Formula, Symmetry, Case, Functional, Calculated band gap [eV], measured
HgZn4SeTe4, Cm, +1.5% biaxial strain in the (001) plane, vdW-DF3-opt2, 0.29, -
Mg7S2Se3Te2, R3m, -, vdW-DF3-opt2, 1.33, -
SrMgGa2, R3m, -, HSEsol, 0.00, -
CaYIr3Rh, R3m, -, DFT-PBEsol, 0.00, -
γ-Si3N4, Fd-3m, +0.8% uniaxial strain along [001], LAK, 4.36, "unstrained Si3N4 (cubic spinel, Fd-3m): band gap = 4.8 eV (powder, soft X-ray absorption and emission spectroscopy)"
In2Ga3As4P, I-4m2, -, DFT-HSE06, 0.98, -
SrHN, Cmcm, -, DFT-HSE06, 2.38, -
V3Cu, Cmmm, -, PBEsol+DMFT, 0.00, -
NaNbN2, R-3m, -, HSE06@PBE, 2.10, -
Y2CSe, P63/mmc, -, DFT-HSE06, 0.50, -
Ba2AgAuSb2, P-6m2, -, DFT-HSE06, 0.00, -
YSH, P63/mmc, on the lattice of YSeH, optPBE-vdW, 2.34, -
TaMo2Pt, Ama2, -, DFT-HSE06, 0.00, -
ZrNb, P4/nmm, -, HSE03, 0.00, -
B2Al4N3As3, P3m1, -, DFT-HSE06, 0.00, -
ZrCu2Ga2, I4/mmm, -, WC, 0.00, -